Simulation summary

[GFN1-xTB (tight binding)] In2Ga5As7 (space group R3m, rhombohedral): VRH shear modulus G = 24.42 GPa, Hill-averaged Young's modulus = 64.29 GPa, elastic modulus C11 = 92.98 GPa, elastic modulus C12 = 40.46 GPa, elastic modulus C13 = 37.38 GPa, elastic modulus C33 = 109.0 GPa
[PBEsol] Ga4AlBSb6 (space group Cm, monoclinic): mean first-shell distance at the Sb site = 2.579 Å
[PBE] TlGaSeTe (space group Fmmm, orthorhombic), uniaxial ε_[100] = +2%, ε_⊥ = 0: direction-averaged hole mass m_h (harmonic mean) = 0.514 m_0, ΔE vs. the undeformed cell = 2.350 meV/atom, uniaxial stress σ (positive in tension) = 1.312 GPa
[PBEsol] Si3C2Ge (space group I-4m2), -0.8% uniaxial strain along [110]: density of states N(E) averaged over approximately E_F ± 0.2 eV = 0.195 states/eV per atom
[PBEsol] PbCaHfSnO6 (space group F-43m): mean atomic volume = 13 Å^3/atom
[r2SCAN] LiPdGaF6 (space group P-31c, trigonal), (0001) plane strained biaxially by -1%: mean atomic volume = 11 Å^3/atom
[HSE06] Cs2CuAsCl6 (space group Fm-3m): calculated E_g (direct) = 2.719 eV
[HSE06] Ca2ScNbO6 (space group P4/mmm, tetragonal): calculated E_g = 2.7 eV
[PBEsol] TiTaSi4 (space group F222, orthorhombic), -2.4% uniaxial strain parallel to [100]: density of states N(E) averaged over approximately E_F ± 0.2 eV = 0.281 states/eV per atom
[PBEsol] La2ScRuO6 (space group P4/mmm, tetragonal): mass density = 6.889 g/cm^3, mean nearest-neighbour distance = 2.140 Å, length of lattice vector a = 3.967 Å, unit-cell parameter c = 7.965 Å, mean Ru-site bond distance (CN = 6) = 1.977 Å
[revTPSS] KScZr2O6 (space group Amm2, orthorhombic): direction-averaged hole mass m_h (harmonic mean) = 1.796 m_0
[revPBE] rock-salt ZrS: formation energy = -1.3 eV per atom
[HSE06] rokühnite (H4FeO2Cl2), +1.5% (010) biaxial strain, out-of-plane dimension fixed: maximum site-projected spin moment = 3.420 μB
[r2SCAN] ordered InSe0.5S0.5 (space group Pmn21, orthorhombic): direction-averaged hole mass m_h (harmonic mean) = 0.574 m_0
[PBEsol] InGa2AlSe6 (space group R3, rhombohedral), (0001) plane strained biaxially by +0.8%: strain perpendicular to the (0001) plane = -0.631 %
[r2SCAN] w-InN: VRH shear modulus G = 56.87 GPa, Hill-averaged Young's modulus = 150.1 GPa, elastic modulus C11 = 223.1 GPa, elastic modulus C12 = 109.9 GPa, elastic modulus C13 = 89.57 GPa, elastic modulus C33 = 226.8 GPa [expt.: C12 = 104 GPa (298 K); InN (P63mc): C11 = 225 GPa (film, grazing-incidence inelastic x-ray scattering), C13 = 108 GPa (film, grazing-incidence inelastic x-ray scattering), C33 = 265 GPa (film, grazing-incidence inelastic x-ray scattering)]